First-principles data

## zinc-blende SiGe [F-43m], at 1.5 GPa
GGA-PBEsol results
cell volume per atom: 21.1 A^3/atom

## zinc-blende CdS [F-43m], +1.5% biaxial strain in the (110) plane
Stillinger-Weber (force field) results
cell volume per atom: 25.4 A^3/atom
experiment: unstrained CdS (F-43m): volume = 24.81 Å³/atom (diffraction)

## beta-LiAl, [110] axis strained uniaxially by +2%
r2SCAN meta-GGA results
cell volume per atom: 16.2 A^3/atom

## BeTe [F-43m], at 4 GPa
GGA-PBEsol results
cell volume per atom: 20.8 A^3/atom

## B1 KF, pressurized to 3 GPa
WC results
cell volume per atom: 17.5 A^3/atom
experiment: KF (Fm-3m) at ambient pressure: volume = 19.11 Å³/atom (diffraction)

## B1 ScS, under biaxial strain of +3% in the (111) plane
RPBE results
cell volume per atom: 18.9 A^3/atom
experiment: unstrained ScS (Fm-3m): volume = 17.23 Å³/atom (diffraction)

## cristobalite-type BAsO4 [I-4]
GGA-PBEsol results
cell volume per atom: 11.6 A^3/atom
experiment: volume = 11.26 Å³/atom (diffraction)

## L12 MgAg3 [#221], under biaxial strain of -0.8% in the (001) plane
r2SCAN meta-GGA results
cell volume per atom: 17.4 A^3/atom
experiment: unstrained MgAg3 (Pm-3m): volume = 17.34 Å³/atom (diffraction)

## rock-salt SrSe [Fm-3m]
DFT-LDA results
cell volume per atom: 28.7 A^3/atom
experiment: volume = 30.23 Å³/atom (diffraction)

## B2 ScPt
DFT-LDA results
cell volume per atom: 16.9 A^3/atom
experiment: volume = 17.45 Å³/atom (diffraction)

## α-GeTe, pressurized to 2 GPa
AM05 results
cell volume per atom: 25.3 A^3/atom
experiment: GeTe (Fm-3m) at ambient pressure: volume = 27.16 Å³/atom (diffraction)

## N1 Na1 O1 Si1 [#160]
DFT-LDA results
cell volume per atom: 14.8 A^3/atom

## antifluorite Li2Se
PBE+D3(BJ) results
cell volume per atom: 16.7 A^3/atom
experiment: volume = 18.05 Å³/atom (diffraction)

## Mo2 Nb1 Ta1 [#65]
PET-OMAD-S (machine-learned potential) results
cell volume per atom: 16.3 A^3/atom

## chalcopyrite AgGaTe2
DFT-LDA results
cell volume per atom: 28.7 A^3/atom
experiment: volume = 29.51 Å³/atom (diffraction)

## As1 B2 N1 [#115], pressurized to 9 GPa
revTPSS results
cell volume per atom: 9.2 A^3/atom